Computed values

Crystal & Space group & System & experiment & Method & Remark & Result \\
\hline
Mg4ZnSe5 & I4/m & - & - & DFT (PBE) & - & bulk modulus 63 GPa \\
L10 CoPt & P4/mmm & at 3 GPa & CoPt (P4/mmm): ordered moment 1.7 μB (for Co, on a powder) & DFT (PBE) & - & density of states within about 0.2 eV of the Fermi level 1.054 states/eV per atom; mean Fermi velocity 3.985 10⁵ m/s; spin polarisation near the Fermi level -61.60 %; largest spin moment on one atom 1.830 μB \\
Ni₂AuAlSb₂ & R3m & -2.4% equibiaxial strain in (0001) & - & DFT (PBEsol) & - & volume 17.2 Å³ per atom \\
Pb2HfTiO6 & Amm2 & - & - & PBE+U & - & calculated smallest direct gap 2.361 eV \\
mercury telluride & F-43m & under uniaxial strain of +2.4% in the [001] direction & unstrained HgTe (zincblende, F-43m): band gap 0.0 eV (298 K, zero-gap, direct) & revPBE+D3(BJ) & - & calculated band gap 0.00 eV \\
Y₃Sc₄N₇ & Cm & -1% equibiaxial strain in (001) & - & DFT (r2SCAN) & - & volume 12.7 Å³ per atom \\
MgZn3S4 & P-43m & -1% biaxial strain in the (111) plane & - & DFT (PBE) & - & energy relative to the unstrained cell 2.120 meV/atom; mean in-plane stress, positive in tension -1.341 GPa \\
La2ZnZrO6 & R-3 & - & - & MACE-MPA-0 (machine-learned potential) & without LO-TO splitting & highest zone-center phonon frequency 660 cm⁻¹ \\
In₃GaSe₃S & P3m1 & +3% equibiaxial strain in (0001) & - & PET-MAD-S 1.6+D3(BJ) (machine-learned potential) & without LO-TO splitting & highest zone-center phonon frequency 270 cm⁻¹ \\
Fe₃Co₃S₈ & R-3m & - & - & SevenNet-0 (machine-learned potential) & - & lowest optical phonon at the zone centre (negative if imaginary) -123.5 cm⁻¹ \\
cubic perovskite PbSnO3 & Pm-3m & - & PbSnO3 (Fd-3m): band gap 2.8 eV (powder, UV-vis diffuse reflectance) & DFT (PBEsol) & - & calculated smallest direct gap 2.468 eV \\
Ge₂ZrTiO₆ & P4/mmm & - & - & hybrid DFT (HSE06) & - & calculated band gap 2.19 eV \\
wurtzite gallium phosphide & P6₃mc & at 2 GPa & GaP (P63mc): band gap 2.19 eV (nanostructure, film, 10 K, photoluminescence excitation) & WC & - & calculated band gap 1.32 eV \\
Cd₃B₂Sn₃C₂ & P-6m2 & - & - & PET-OMAD-S (machine-learned potential) & - & volume 17.5 Å³ per atom \\
hcp zinc & P6₃/mmc & at 4 GPa & Zn (hcp, P63/mmc) at ambient pressure: a = 2.66, c = 4.96 Å, density 7.1 g/cm³ (298 K) & DFT (PBEsol) & - & lattice constant a 2.587 Å; lattice constant c 4.695 Å; density 7.978 g/cm³; mean distance to the nearest neighbour 2.587 Å; shortest distance from Zn to its first shell of neighbours 2.587 Å; longest distance from Zn to its first shell of neighbours 2.783 Å \\
B2 VFe & - & constrained to the VRu lattice & unstrained VFe (Pm-3m): bulk modulus 176 GPa (ultrasonic pulse-echo) & PET-OMat-S (machine-learned potential) & - & bulk modulus 138 GPa \\